Calculated properties

* NaCl-type BiLu, bismuth-site silicon (Si_Bi), with 6.25% silicon: r2SCAN a 6.177 angstrom, mean dopant-site bond length (CN = 6) 2.904 angstrom, volumetric strain based on volume per atom -1.454 %
* Hf3N4 (R-3m), (10-11) surface, 14.6 Å film: r2SCAN electron affinity (EA) 4.1 eV
* AlGaSb2(100) (Pmn21, #31), t_film = 4.3 Å: LAK electron affinity (EA) 3.7 eV
* AlGaBaS4 (P4/nbm, #125), neutral gallium interstitial (Ga_i), 28 atoms/cell: PBEsol (remark: doubtful: the moment doesn't fit the electron count, so bands are partly filled on this k-mesh) net magnetic moment of the simulation cell (spin only) 0.595 Bohr magnetons, largest local magnetic moment (spin contribution) 0.087 Bohr magnetons
* AuRbC2(110) (P4/mmm, #123), t_film = 12.6 Å: PET-OMat-S (machine-learned potential) specific surface energy 0.1 J/m²
* AuSr2Ge3 (Fmmm, #69), neutral germanium-site vacancy (V_Ge) (site 2 of 2), 24-atom supercell, referenced to the pure elements: r2SCAN+SOC (remark: doubtful: it includes the strain energy of another functional's geometry) defect formation energy 1.6 eV
* Ta2NbSi3C6 (P3m1), neutral Nb-on-Si antisite (site 1 of 3), 36-atom cell, from the pure elements: r2SCAN+SOC (remark: doubtful: it includes the strain energy of another functional's geometry) defect formation energy 0.8 eV
* chalcopyrite AlCuS2: HSE06 computed largest spacing between adjacent energy levels near the Fermi level 3.198 eV, computed occupied-unoccupied gap 3.198 eV [expt.: band gap = 3.35 eV]